{"formula": "GeWO4 (20-1) surface", "sg": "C2/m", "case": "against: TiO2", "xc": "r²SCAN+rVV10", "semilocal ionisation potential IP = E_vac − EV [eV]": 4.36, "semi-local DFT electron affinity (EA) [eV]": 4.13}
{"formula": "Ir2PbSn3Ge2 (100) surface", "sg": "P2_1", "case": "slab: large", "xc": "RPBE", "carbon adsorption energy calculated with the RPBE functional [eV]": 3.96, "*CH3 adsorption energy ΔE from RPBE [eV]": 0.83, "RPBE adsorption energy difference ΔE_C − ΔE_CH3 [eV]": 3.13}
{"formula": "Cu3Cd2Ge", "sg": "P4_132", "xc": "r²SCAN", "magnetic moment per atom [μB per atom]": 0.00}
{"formula": "GdY2Sc2ZrO12", "sg": "Cm", "xc": "HSE", "computed direct band gap [eV]": 5.26}
{"formula": "Ag2Au3Sc5O10", "sg": "Cmcm", "xc": "HSE", "computed direct band gap [eV]": 3.28, "computed Eg (with SOC) [eV]": 3.10}
{"formula": "Ca2CuAlO3S (101) surface", "sg": "P4/nmm", "xc": "r²SCAN", "surface formation energy [J/m^2]": 1.07}
{"formula": "Gd3Lu4ScH8O8", "sg": "P1", "xc": "HSE", "computed energy band gap [eV]": 4.60}
{"formula": "MgCd15Zn16Te31S", "sg": "Cm", "xc": "HSEsol", "theoretical density [g/cc]": 5.74}
{"formula": "Ta2NiS6", "sg": "Cc", "xc": "r²SCAN+rVV10", "magnetic moment per atom [μB per atom]": 0.00}
{"formula": "W(N3)6 (tungsten hexaazide)", "sg": "P-3", "case": "point defect C_N", "xc": "r²SCAN+rVV10, against HSE06's band edges", "depth of the defect's deepest level from the nearer band edge [eV]": 1.27, "donor energy level below the bottom of the conduction band [eV]": 1.47, "acceptor level above the VBM [eV]": 1.45, "classical energy barrier to non-radiative capture at the defect [eV]": 0.38, "acceptor PL peak energy [eV]": 0.90}
{"formula": "CuMg7Hg23BS32", "sg": "Cm", "xc": "HSEsol", "computed energy band gap [eV]": 1.03}
{"formula": "ZrTi11O24", "sg": "Cm", "xc": "r²SCAN", "magnetic moment per atom [μB per atom]": 0.00}
{"formula": "Bi4Ti3O12 (bismuth titanate)", "sg": "I-43d", "case": "(321) face", "xc": "r²SCAN", "remark": "may be polar", "surface formation energy [J/m^2]": 0.86}
{"formula": "titanium dioxide-II", "xc": "r²SCAN+U", "incompressibility [GPa]": 231, "lab value": "bulk modulus 258 GPa (powder)"}
{"formula": "Eu2RuH6 (111) surface", "sg": "Fm-3m", "xc": "r²SCAN+rVV10", "surface formation energy [J/m^2]": 0.72}
{"formula": "cesium nitrate-I", "sg": "Pa-3", "xc": "r²SCAN", "formation energy per atom [eV/atom]": -1.05, "lab value": "CsNO3 (II, P31): formation enthalpy -494.2 kJ/mol (298 K)"}
{"formula": "ErPt6Ga3", "sg": "R-3c", "xc": "r²SCAN", "remark": "4f levels left out", "computed energy band gap [eV]": 0.00}
{"formula": "CsPt3In2Ga2 (001) surface", "sg": "P4mm", "case": "another cut of the same face", "xc": "r²SCAN+rVV10", "surface formation energy [J/m^2]": 0.57}
{"formula": "LiAlC (0001) surface", "sg": "R-3m", "xc": "r²SCAN", "surface formation energy [J/m^2]": 0.49}
{"formula": "IrBe", "sg": "Pm-3m", "xc": "r²SCAN", "RMS Fermi velocity vF,rms [10⁵ m/s]": 8.57, "unscreened plasma frequency along a [eV]": 10.07, "ωp,b [eV]": 10.07, "c-axis plasma frequency [eV]": 10.07}
{"formula": "LaAcCoAlO6 (102) surface", "sg": "P4_2/mmc", "case": "spin-unpolarized", "xc": "r²SCAN", "remark": "may be polar", "surface formation energy [J/m^2]": 2.73}
{"formula": "VTc2Sb (211) surface", "sg": "Fm-3m", "xc": "r²SCAN+rVV10", "surface formation energy [J/m^2]": 2.53}
{"formula": "LiBaBeO(BO3)", "sg": "P31c", "xc": "r²SCAN", "average volume per atom [Å3/atom]": 11.5}
{"formula": "Ga3Al4SbAs6 (010) surface", "sg": "Imm2", "xc": "r²SCAN", "surface formation energy [J/m^2]": 0.63}